At the HSE level, zinc cyanamide (ZnCN₂) in I-4m2 shows a calculated bandgap of 4.28 eV. In the lab, ZnCN2 (I-42d) shows a band gap of 4.32 eV (indirect gap).

According to r²SCAN, Ba2PdH4 in I4/mmm has a magnetic moment per atom of 0.00 Bohr magnetons per atom.

According to r²SCAN, CaGeS2 in P21/m has a max(⟨m_e*⟩, ⟨m_h*⟩) of 0.34 m_e.

According to r²SCAN, CsBrCl4 in C2/m has a volumetric mass density of 2.92 g/cm³, a signed distance to the hull of all other phases (positive above) of 4 meV atom⁻¹ and a cohesive energy of the solid of 2.08 eV/atom.

At the r²SCAN level, K2MnP2 in Ibam (remark: the magnetic order is undecided) shows a largest atomic magnetic moment of 3.07 μB, a μ_0M_s of 0.25 T, an absolute spin polarisation at the Fermi level of 100 % and an energy of the lowest non-ferromagnetic order relative to the ferromagnetic state of 3 meV per magnetic atom.

At the r2SCAN+rVV10 level, 6H-Ta₂SrBa₃O₉ shows an atomic volume of 16.3 Å³/atom. Measurements on it find a volume of 16.35 Å³/atom (diffraction).

According to r²SCAN, CrLuSeS in Cm has an enthalpy of formation of -1.41 eV/atom.

At the r2SCAN+rVV10 level, Ca₄GeS₅ in P2₁/m shows an electron density-of-states effective mass of 0.99 m_e, an effective electron mass m_n* in the direction of lowest mass of 0.16 m_e, an effective electron mass m_n* in the direction of largest mass of 7.25 m_e, a vertical energy gap from the conduction band edge to the next band up of 0.64 eV, a hole DOS mass of 1.64 m_e and a hole effective mass in the lightest direction of 0.20 m_e.

According to r²SCAN, Li3IrSi in R3m has a volumetric mass density of 6.01 g/cm³, a cohesive energy of the solid of 3.78 eV/atom and a DOS(E_F) of 0.305 per eV per atom.

According to HSE, HfSrBaGeO₆ in F-43m has a calculated smallest direct gap of 6.25 eV, a volumetric mass density of 7.50 g/cm³ and a signed distance to the hull of all other phases (positive above) of 61 meV atom⁻¹.

According to r2SCAN, for the best-conducting or the mean polarisation, Ga₂MgLi in I4/mmm (wavelength: 207, thickness: 10) has a lowest plasmon resonance energy (max-conductivity or avg. polarization) of 13.32 eV.

According to r2SCAN with independent particles and HSE06's gap, where absorption reaches 1 per μm, Ca₂P₂S₆ in P2₁/c (remark: by direct transitions alone, 0.13 eV above the indirect gap) has an E(α = 1 μm⁻¹) of 4.35 eV.

According to r2SCAN+rVV10, strontium bromide iodide (SrIBr) in Pnma has a magnetic moment per atom of 0.00 Bohr magnetons per atom.

According to PBEsol, of the electrons alone, TcAlSrO₆ in F-43m has an index of refraction of 2.739 and a birefringence of 0.000.

At the r2SCAN, of the electrons alone, at long wavelengths level, ordered Cs₀.₄K₁.₆UO₄ in I4/mmm shows a birefringence of 0.233 and an index of refraction of 1.909.

According to r²SCAN, AlCuP₄ in P4₁ (remark: without LO-TO splitting) has a highest phonon wavenumber at q = 0 (without LO–TO splitting) of 483 cm⁻¹.